GaAl3P3As [Pm] by DFT (PBEsol) (remark: without LO-TO splitting) -> highest optical phonon frequency at Γ 430 cm⁻¹
platinum disulphide [P6_3mc] by rVV10 (remark: without LO-TO splitting) -> highest optical phonon frequency at Γ 322 cm⁻¹ [expt.: PtS2 (P-3m1): highest zone-centre phonon = 343 cm⁻¹ (film, Raman)]
K2TlCl3 [Immm], +1% biaxial strain in the (100) plane by HSE06 hybrid DFT (remark: without LO-TO splitting) -> highest optical phonon frequency at Γ 134 cm⁻¹
WCo [Pmma] by DFT-LDA (remark: without LO-TO splitting) -> highest optical phonon frequency at Γ 271 cm⁻¹